First-principles data

Compound & Space group & Case & Functional & Remark & Formation energy [eV per atom] & expt. \\
\hline
TiCo$_{6}$Si$_{5}$Ge & P$\bar{6}$m2, no. 187 & - & PBEsol & - & -0.58 & - \\
NaBaPbReO$_{6}$ & F$\bar{4}$3m, no. 216 & - & LAK & - & -2.12 & - \\
Mo2S3Se & Cm & sheet, 1 layer & PET-MAD-S 1.6 (machine-learned potential) & doubtful: it includes the strain energy of another functional's geometry & -0.92 & - \\
NaTiWO$_{4}$ & P3m1, no. 156 & ultrathin sheet, 1 layer & r²SCAN+D3(BJ) & - & -2.24 & - \\
SnSi$_{2}$CGe$_{2}$ & Imm2, no. 44 & - & PET-OMat-S (machine-learned potential) & - & 0.35 & - \\
Cu$_{3}$Zn$_{2}$Pd & P$\bar{3}$m1, no. 164 & - & PBE & doubtful: it includes the strain energy of another functional's geometry & -0.15 & - \\
SrCa$_{3}$Hf$_{2}$Sn$_{2}$O$_{12}$ & P$\bar{4}$, no. 81 & - & MACE-MPA-0 (machine-learned potential) & - & -2.94 & - \\
BaSrBi & Imm2, no. 44 & - & r²SCAN & doubtful: it includes the strain energy of another functional's geometry & -0.94 & - \\
BiSbTeSe$_{2}$ & - & ultrathin sheet & WC & doubtful: it includes the strain energy of another functional's geometry & -0.21 & - \\
Zn5Se4Te & I-4m2 & - & BLYP+D3(BJ) & - & -0.56 & - \\
Ga$_{2}$TeSe & R3m, no. 160 & ultrathin sheet, 1 layer & PBE+D3(BJ) & - & -0.34 & - \\
PdNiSi2 & Pmn21 & - & PBE & - & -0.48 & - \\
Na$_{2}$PdF$_{4}$ & P2$_{1}$/c, no. 14 & - & r²SCAN & - & -2.33 & - \\
Hf5TiN6 & P4/mmm & - & PBE & doubtful: it includes the strain energy of another functional's geometry & -1.66 & - \\
rhombohedral ordered Al$_{0.5}$In$_{0.5}$GaS$_3$ & R3 & - & PBE+D3(BJ) & - & -0.77 & - \\
AuAg$_{9}$InBi & Amm2, no. 38 & - & r²SCAN & - & 0.01 & - \\
MgHfB4 & Pmmm & - & PBEsol & - & -0.57 & - \\
corundum-type In$_{2}$O$_{3}$ & - & - & PBE & - & -1.56 & formation enthalpy -925.92 kJ/mol, or -1.9193 eV/atom (α, 298 K) \\
Ge$_{2}$SnSi$_{3}$N$_{8}$ & C2, no. 5 & - & LDA & - & -0.80 & - \\
Al$_{2}$CS & R3m, no. 160 & - & r²SCAN & - & -0.62 & - \\
Sn2GeSi7 & Cm & - & AM05 & doubtful: it includes the strain energy of another functional's geometry & 0.09 & - \\
VCrBr$_{6}$ & - & ultrathin sheet & PBE & doubtful & -0.96 & - \\
B27 TiSi & - & - & r²SCAN & doubtful: it includes the strain energy of another functional's geometry & -0.79 & formation enthalpy -164.6 kJ/mol, or -0.853 eV/atom (298 K) \\
Li$_{2}$CuMo$_{2}$O$_{8}$ & P$\bar{1}$, no. 2 & - & PBE & - & -1.83 & - \\
NbMoS4 & Pmma & - & rev-vdW-DF2 & - & -1.13 & - \\
Hf$_{3}$ZrSn$_{4}$S$_{16}$ & P2/m, no. 10 & - & PW91 & doubtful: it includes the strain energy of another functional's geometry & -1.06 & - \\
YCu$_{2}$ & Imma, no. 74 & - & PBEsol & - & -0.25 & - \\
Y$_{2}$PtZn & P4/mmm, no. 123 & - & PET-OMat-S (machine-learned potential) & - & -0.82 & - \\
YBiSbO$_{4}$Br & I4/mmm, no. 139 & - & PBE & doubtful: it includes the strain energy of another functional's geometry & -1.94 & - \\
MnBi & P6$_{3}$/mmc, no. 194 & - & LDA & doubtful: it includes the strain energy of another functional's geometry & 0.49 & formation enthalpy -0.102 eV per atom \\
PbSi$_{2}$Ge$_{3}$ & I$\bar{4}$m2, no. 119 & - & LDA & doubtful: it includes the strain energy of another functional's geometry & 0.19 & - \\
Sn$_{4}$CuAu$_{3}$ & P$\bar{3}$m1, no. 164 & - & PBE & - & -0.16 & - \\